r²SCAN+D3(BJ) gives a 2D slab of rhombohedral bismuth selenide (2 layers) a computed band gap of 0.74 eV. In the lab, Bi2Se3 (tetradymite-type layered, R-3m) shows an optical gap of 0.82 eV (few layers, film, 2 layers, optical absorption).
HSE06@PBE predicts that Ga₄Al₂P₃SbAs₂ in #8 has a computed band gap of 1.26 eV.
PBE0@PBE gives the (0001) surface of corundum-type indium oxide in #167 (4.9 Å film) a computed band gap of 3.40 eV. Experimentally, bulk In2O3 (corundum type, R-3c) has a band gap of 3.0 eV (approximate).
PBE gives brunogeierite (GeFe₂O₄) a computed band gap of 0.00 eV. As measured, GeFe2O4 (Fd-3m) has an optical gap of 2.3 eV (spinel, single crystal, approximate, optical absorption edge).
HSE06 predicts that zircon-type thorium silicate has a computed band gap of 6.99 eV.
revTPSS predicts that the (001) surface of rutile SnO2 in P42/mnm (4.8 Å film) has a computed band gap of 0.69 eV. Experimentally, bulk SnO2 (P42/mnm) has a band gap of 3.6 eV (bulk).
PBE gives ordered Hf₀.₅Zr₀.₅O₂ in #7 a computed band gap of 4.04 eV.
PBE predicts that the tantalum titanium silicide TaTiSi₂ in #47 has a computed band gap of 0.00 eV.
PBE predicts that the (112̄0) surface of intermetallic BaAgBi in #194 (7.4 Å film) has a computed band gap of 0.00 eV.
HSE06@PBE predicts that the (100) surface of ordered In₀.₅Al₀.₅N in #33 (8.6 Å film) has a computed band gap of 2.01 eV. Experiment gives In0.5Al0.5N (alloy, wurtzite, P63mc) an optical gap of 2.56 eV (film, sputtered on sapphire, degenerate n-type 10^20-10^21 cm-3, Burstein-Moss shifted).
HSE06@PBE predicts that ordered ZnSe₀.₂₅S₀.₇₅ in #215 has a computed band gap of 3.03 eV.
HSE06 predicts that the titanium tin oxide TiSnO₄ in #119 has a computed band gap of 3.87 eV.
PBE0@PBE gives the (110) surface of Na₃Cl₂Br in #139 (5.7 Å film) a computed band gap of 6.74 eV.
HSE06 predicts that Sn5Ge11 in Pm (remark: doubtful: the step to a band edge, which was taken from another method's bands, may not hold here) has a computed band gap of 0.00 eV.
PBE0@PBE predicts that the (112̄0) surface of InGaAsP in #156 (4.1 Å film) has a computed band gap of 3.27 eV.
HSE03 predicts that vacancy-ordered double perovskite Rb2TiCl6 in Fm-3m has a computed band gap of 3.20 eV.